Computed values

PW91 run on AlSb (F-43m) finished: calculated electronic band gap = 1.23 eV [experiment: band gap = 1.58 eV (indirect)]
SCAN run on γ-MoC (P-6m2), neutral C interstitial, 36-atom cell finished: DOS within ~0.4 eV of EF = 0.194 states/eV per atom
PBE run on antifluorite Rb2Se(111) surface (Fm-3m), slab thickness = 9.2 Å finished: calculated lowest direct band-gap energy E_dir = 1.839 eV
PBE run on GaTlSeTe, As_Te in a sheet, dopant: As, 25% finished: DOS within ~0.4 eV of EF = 0.149 states/eV per atom
PBE run on CdSnO3 (C2/m), (100) surface, 5.8 Å film finished: ionization potential = 6.98 eV
rev-vdW-DF2 run on wurtzite InN(10-10) surface, slab thickness = 9.3 Å finished: ionization potential = 5.40 eV
LDA run on indium lithium oxide (InLiO) (P4/mmm) finished: DOS within ~0.2 eV of EF = 0.146 states/eV per atom
PBE+D3 run on rhombohedral Sb2Se3, isolated sheet, 2-layer slab finished: cleavage energy = 0.36 J m⁻²
PW91 run on indium aluminum phosphide (InAlP2) (P3m1) finished: calculated electronic band gap = 1.48 eV [experiment: In0.5Al0.5P (zincblende random alloy, F-43m): smallest direct gap = 2.6 eV (film, low-temperature optical absorption)]
PBEsol run on ScGe2TaO8 (I-4) finished: cell parameter a = 4.798 angstrom, c = 10.39 angstrom, D_calc = 6.933 g/cm³, mean NN distance = 1.831 angstrom, average bond length from Ta to its 8 closest atoms = 2.109 angstrom
AM05 run on Na2VBiO6 (R3) (remark: doubtful) finished: directionally averaged hole effective mass (harmonic mean) = 2.250 m_e
PBE+D3(BJ) run on Hf3S4Se2 (C2/m), sheet, 1 layer finished: conduction band minimum below the vacuum level = 5.05 eV
PET-MAD-S 1.6 (machine-learned potential) run on Ag-Cu-Al compound AgCuAl3 (P3m1) finished: enthalpy of formation = -0.05 eV atom⁻¹
PBE run on zinc oxide (ZnO), (10-10) surface slab, ≈14 Å thick, Zn → Cd substitution at the outermost Zn sites finished: conduction band minimum below the vacuum level = 4.55 eV
PBE run on vanadium tantalum oxide (VTaO4) (Cmmm), (010) surface, slab thickness = 10.1 Å finished: work function = 4.88 eV
PBE+D3(BJ) run on GeSiCSn (Pm), neutral Si_i, relative to the pure elements, supercell of 24 atoms (remark: doubtful: it includes the strain energy of another functional's geometry) finished: defect formation enthalpy ΔHf = 3.69 eV
LDA run on hexagonal BiNa3(0001) surface (P6_3/mmc), slab thickness = 19.2 Å finished: ionization potential = 3.01 eV
PBEsol run on Cu-Al compound Cu3Al (P2_1/m) finished: enthalpy of formation = -0.11 eV atom⁻¹ [experiment: Cu3Al (phase not stated): formation enthalpy = -16.8 kcal/mol (298 K)]
PBE run on SnZr2SiO8 (I-4m2) finished: single-crystal elastic constant C13 = 131.5 GPa, single-crystal elastic constant C33 = 389.5 GPa, single-crystal elastic constant C44 = 49.70 GPa, ν (Hill average) = 0.347, longitudinal acoustic velocity (polycrystalline average) = 7.283 km/s, transverse acoustic velocity vT in polycrystalline form = 3.525 km/s
PET-MAD-S 1.6 (machine-learned potential) run on titanium nickel silicide (TiNiSi2) (Pmn2_1), (100) surface, slab thickness = 5.7 Å finished: E_surf = 1.61 J m⁻²
PBE run on sphalerite-type CdSe(110) surface, slab thickness = 10.7 Å (remark: doubtful: it includes the strain energy of another functional's geometry) finished: E_surf = 0.27 J m⁻²
PBEsol run on WMoSe2Te2 (Pm), sheet, 1 layer (remark: doubtful: it includes the strain energy of another functional's geometry) finished: enthalpy of formation = -0.40 eV atom⁻¹
PBE run on Au-Ag compound AuAg3, (0001) surface slab, ~7 Å thick finished: cell parameter a = 5.858 angstrom, mean NN distance = 2.921 angstrom, thickness between the outermost atoms = 4.797 angstrom
PW91 run on delta-WN(11-20) surface (P-6m2), slab thickness = 10.0 Å (remark: doubtful: it includes the strain energy of another functional's geometry) finished: E_surf = 1.72 J m⁻²